First-principles data

| formula | symmetry | case | functional | remark | static dielectric constant κ | measured |
|---|---|---|---|---|---|---|
| CaI₂ | P6₃mc, no. 186 | - | PBE+D3(BJ) | - | 6.0 | - |
| CaCdSi2O6 | C2/c | on the lattice of CaZnSi2O6 | PBEsol | - | 8.5 | - |
| Ag2GaAlO4 | P-3m1 | - | PBEsol | - | 11.0 | - |
| Sr₂ZrTiO₆ | I4/m, no. 87 | +1% uniaxial strain along [001] | PBEsol | - | 80.5 | - |
| LaLuO₃ | P3m1, no. 156 | - | PBEsol | - | 21.3 | LaLuO3 (perovskite, Pnma): static permittivity 22 (single crystal) |
| Rb₂PtF₆ | P3̄m1, no. 164 | - | PBE | - | 7.5 | - |
| InHF2 | P4/mmm | - | PBE | doubtful | 24.8 | - |
| fluorite-type SrCl₂ | Fm3̄m, no. 225 | - | PBE | - | 8.4 | static permittivity 9.19 (298 K) |
| TiSiC₂ | P6₃mc, no. 186 | -3% uniaxial strain along [0001] | PBE | - | 18.9 | - |
| CaMg₂PBi | P3m1, no. 156 | - | PBEsol | doubtful | 18.4 | - |
| Zn₈S₅Se₃ | P3m1, no. 156 | - | PBEsol | - | 9.5 | - |
| MgCdZnTe₃ | P3m1, no. 156 | +1% biaxial strain in the (0001) plane | PBE | doubtful | 11.1 | - |
| GeSi₅N₈ | I4̄, no. 82 | at 8 GPa | PBEsol | - | 9.9 | - |
| B1 LiCl | - | +2% biaxial strain in the (111) plane | PBEsol | - | 12.9 | unstrained LiCl (Fm-3m): static permittivity 11.05 (298 K, at 2 MHz) |
| NaH2PO3Te | Cm | - | PBEsol | - | 8.1 | - |
| Al5InSb6 | P31m | - | PBEsol | doubtful | 13.7 | - |
| SnO₂ | P4₂/mnm, no. 136 | on the lattice of TiO2 | PBEsol | - | 12.6 | unstrained SnO2 (P42/mnm): static permittivity 9 (ceramic) |
| InScO₃ | P6₃/mmc, no. 194 | - | PBEsol | - | 16.2 | - |
| wurtzite AlN | - | - | PBEsol | - | 8.7 | static permittivity 9.14 (wurtzite) |
| ZrSiO4 | I41/amd | -1.5% uniaxial strain along [110] | r2SCAN | - | 12.3 | unstrained ZrSiO4 (tetragonal, I41/amd): static permittivity 12 |
| MgZnO₂ | P4/mmm, no. 123 | +3% uniaxial strain along [110] | PBEsol | - | 20.1 | - |
| HfSn₃O₈ | Cmmm, no. 65 | - | PBE | - | 15.0 | - |
| layered LiCoO₂ | - | +4.5% uniaxial strain along [0001], other dimensions held | PBEsol | doubtful | 19.1 | - |
| 4H-ZnS | P63mc | +1.5% shear strain between [11-20] and [1-100] | PBEsol | - | 8.9 | unstrained ZnS (sphalerite, F-43m): static permittivity 8 |
| CdZnSeTe | R3m, no. 160 | - | PBEsol | doubtful | 11.6 | - |
| ScN | P6₃mc, no. 186 | on the lattice of GaN | PBE | - | 11.2 | ScN (Fm-3m): static permittivity 29.5 (film, spectroscopic ellipsometry) |
| wurtzite GaN | P6₃mc, no. 186 | - | PBE | - | 10.9 | static permittivity 9 (hexagonal, 298 K) |
| SnZrO₃ | R3m, no. 160 | -1% biaxial strain in the (0001) plane | PBEsol | - | 25.5 | - |
| AlBNP | P3m1, no. 156 | -2% biaxial strain in the (0001) plane | PBE | - | 10.1 | - |
| Ga₂SeS | R3m, no. 160 | +2.25% shear strain between [1-100] and [0001] | PBE+D3(BJ) | doubtful | 9.7 | - |
| InGaAl₂N₄ | Pm, no. 6 | +0.75% uniaxial strain along [100] | PBEsol | - | 10.2 | - |
| tetragonal ZrO₂ | - | at 1.5 GPa | LDA | - | 37.9 | ZrO2 (tetragonal, P42/nmc) at ambient pressure: static permittivity 26 (ceramic, 298 K, at 100 kHz) |